DFT results

Ta2WCrN2 [P4mm] / DFT (PBEsol) / ΔH$_f$: -0.9 eV atom⁻¹
InSc2AlN4 [P-4m2] / MACE-MPA-0 (machine-learned potential) / volume: 14 Å^3/atom
tetragonal NbWO$_4$ [I$\bar{4}$m2] / DFT-LDA / volume: 11 Å^3/atom
hexagonal AgLiSO$_4$ [P6$_3$] / MACE-MPA-0 (machine-learned potential) / lowest Γ-point phonon frequency excluding acoustic modes (imaginary reported as negative): -104.6 cm^-1
orthorhombic Mo$_3$B [Cmcm] / MACE-MPA-0 (machine-learned potential) / volume: 13 Å^3/atom
InGaN2 [P-4m2], +1% biaxial strain in the (001) plane, other dimensions held / DFT-LDA (remark: without LO-TO splitting) / ω$_{max}$(Γ): 608 cm^-1
HfS$_2$ (hafnium(IV) sulfide), 2D slab / LDA (VWN) / computed band gap: 1.2 eV
cubic TaFe$_3$ [Fm$\bar{3}$m] / r2SCAN meta-GGA / volume: 13 Å^3/atom
monoclinic In$_2$AlGaO$_6$ [Cm], biaxial ε$_∥$ = +0.8%, (001) plane / DFT (PBEsol) / maximum distance from Ga to its first-shell neighbors: 1.917 angstrom / strain perpendicular to the (001) plane: -0.305 %
Ga6AlN7 [C2/m], +0.5% biaxial strain in the (100) plane / DFT (PBE) / computed minimum direct band gap: 0.993 eV
tetragonal VNbO$_4$ [I$\bar{4}$m2] / DFT (PBEsol) / volume: 12 Å^3/atom
cubic BaB$_6$ (barium boride) [Pm$\bar{3}$m] / r2SCAN meta-GGA / density: 4.320 g/cm³ / ⟨d$_{NN}$⟩: 1.954 angstrom / lattice constant a: 4.267 angstrom / avg. NN distance at the Ba site (24 neighbors): 3.143 angstrom; vs observed: density 4.39 g/cm³, a = 4.276 Å
Ta3N5 [Cmcm], -1% biaxial strain in the (001) plane / DFT (PBEsol) / computed band gap: 1.1 eV
Al12MoTaTi2 [P4/mmm, no. 123], shear strain of +4.5% between the [110] and [001] directions / r2SCAN meta-GGA / ⟨d$_{NN}$⟩: 2.684 angstrom / shortest Ta–neighbor distance in the first coordination shell: 2.692 angstrom / maximum distance from Ta to its first-shell neighbors: 2.914 angstrom
BaGeZr2O6 [Pmm2] / DFT (PBEsol) / effective mass of electrons: 1.10 m0
tetragonal ordered Hf$_{0.25}$Ti$_{0.75}$N [P4/mmm], biaxial ε$_∥$ = -1.5%, (100) plane / DFT (PBE) / DOS near E$_F$ (about ±0.2 eV): 0.409 states/eV per atom / strain energy per atom: 8.136 meV per atom / mean in-plane stress (negative in compression): -8.659 GPa
monoclinic In$_2$GaN$_3$ [Cm] / DFT (PBEsol) / shortest In–neighbor distance in the first coordination shell: 2.118 angstrom / maximum distance from In to its first-shell neighbors: 2.190 angstrom
B2 cobalt monoaluminide [Pm$\bar{3}$m], constrained to the CoFe lattice / DFT (PBEsol) / DOS near E$_F$ (about ±0.2 eV): 0.439 states/eV per atom / avg. Fermi velocity v$_F$: 3.122 10⁵ m/s / maximum site-projected spin moment: 0.000 μ_B
cubic Cs$_2$KInI$_6$ [Fm$\bar{3}$m], biaxial ε$_∥$ = -1.2%, (001) plane / r2SCAN meta-GGA / density: 4.098 g/cm³ / ⟨d$_{NN}$⟩: 3.237 angstrom / shortest K–neighbor distance in the first coordination shell: 3.278 angstrom / maximum distance from K to its first-shell neighbors: 3.343 angstrom / strain perpendicular to the (001) plane: 0.451 %
trigonal Ni$_2$AgSn$_2$ [P3m1] / DFT (PBE) / DOS near E$_F$ (about ±0.2 eV): 0.389 states/eV per atom
Co3Ni2 [C2/m] / DFT (PBEsol) / net magnetic moment μ: 1.2 μB per atom; vs observed: Co0.6Ni0.4 (alloy, Fm-3m): saturation moment per atom 1.33 μB
hexagonal ordered W$_{0.5}$Mo$_{0.5}$Te$_2$ [P$\bar{6}$m2] / r2SCAN+rVV10 / elastic stiffness constant C$_{33}$: 44.25 GPa / elastic stiffness constant C$_{44}$: 18.95 GPa / polycrystalline Poisson's ratio ν (Hill average): 0.193
monoclinic Ti$_6$CN$_5$ [P2/m], ε = +3% along [010], all other strain components zero / r2SCAN meta-GGA (remark: doubtful: the average over energy may be far from the value at the Fermi level itself, and can even change the other way) / DOS near E$_F$ (about ±0.4 eV): 0.401 states/eV per atom
Hf2Zr2C3N [R3m], +3% uniaxial strain along [0001] / LDA (VWN) / computed band gap: 0.0 eV
orthorhombic CsFeS$_2$ [Immm] / r2SCAN+rVV10 (remark: doubtful) / effective mass of electrons: 4.64 m0
hexagonal TaSi$_2$ (tantalum disilicide) [P6/mmm] / DFT-LDA (remark: doubtful) / DOS near E$_F$ (about ±0.2 eV): 0.403 states/eV per atom / avg. Fermi velocity v$_F$: 8.979 10⁵ m/s
monoclinic HfVO$_4$ [Pc] / DFT-LDA / computed band gap: 0.0 eV
perovskite SrTaNO$_2$ [I4/mcm], biaxial ε$_∥$ = -2.4%, (001) plane / DFT (PBEsol) / lattice constant a: 5.460 angstrom / c-axis lattice parameter: 8.300 angstrom / density: 8.443 g/cm³ / ⟨d$_{NN}$⟩: 2.115 angstrom / shortest Ta–neighbor distance in the first coordination shell: 1.988 angstrom / maximum distance from Ta to its first-shell neighbors: 2.075 angstrom; vs observed: unstrained SrTaNO2 (tetragonal perovskite, I4/mcm): a = 5.703 Å (powder, X-ray Rietveld refinement)
2H-elemental silicon, ε = +2.4% along [1$\bar{1}$00], all other strain components zero / DFT (PBEsol) / strain energy per atom: 6.390 meV per atom / σ$_{uniaxial}$ (tensile > 0): 4.267 GPa
InP (indium monophosphide) / PET-OMAD-S (machine-learned potential) (remark: without LO-TO splitting) / ω$_{max}$(Γ): 295 cm^-1; vs observed: highest zone-centre phonon 308.2 cm⁻¹ (zincblende, 4.2 K, quoted from earlier work)
cubic Mg$_3$CTe [Pm$\bar{3}$m], biaxial ε$_∥$ = +0.8%, (001) plane / DFT (PBEsol) / density: 3.935 g/cm³ / ⟨d$_{NN}$⟩: 2.418 angstrom / shortest Te–neighbor distance in the first coordination shell: 3.158 angstrom / maximum distance from Te to its first-shell neighbors: 3.179 angstrom / strain perpendicular to the (001) plane: -0.498 %
TaNbC2 [Imma] / PET-MAD-S 1.6 (machine-learned potential) / bulk modulus B$_0$: 233 GPa